ordered NiGe₀.₁₂₅Si₀.₈₇₅ [P-1], Cl interstitial (Clᵢ); r²SCAN; volume occupied by a single inserted Cl atom 25.6 Å³; Cl-induced change in net cell magnetic moment (one atom added) 0.00 Bohr magnetons
Cu₃Ni₉Ta₄ [Pmm2]; PBEsol; V/N 12.1 Å^3/atom
rhombohedral BiBa₂SbO₆; r2SCAN+rVV10; density ρ 7.46 g/cm3; formation energy ΔEcp relative to the most competing phases -64 meV per atom; cohesive energy of the solid 4.97 eV atom⁻¹
AlPd₅ [Pnma]; r²SCAN; magnetization M 0.00 Bohr magnetons per atom
Ca6ZrS8 [Fm-3m]; r²SCAN; density ρ 2.71 g/cm3; formation energy ΔEcp relative to the most competing phases -6 meV per atom; cohesive energy of the solid 5.12 eV atom⁻¹
ThSiO4 [I41/amd]; r²SCAN; V/N 13.5 Å^3/atom; vs experiment: volume = 13.39 Å³/atom (diffraction)
Cs2CdS2 [Ibam]; HSE06; computed bandgap 3.40 eV
Y₂Ce₂O₇ [Fd-3m]; G0W0@r2SCAN (with r2SCAN's spin-orbit coupling added); computed lowest direct G₀W₀ quasiparticle gap including SOC 3.24 eV; computed G₀W₀+SOC gap difference Eg(direct) − Eg(fundamental) 0.16 eV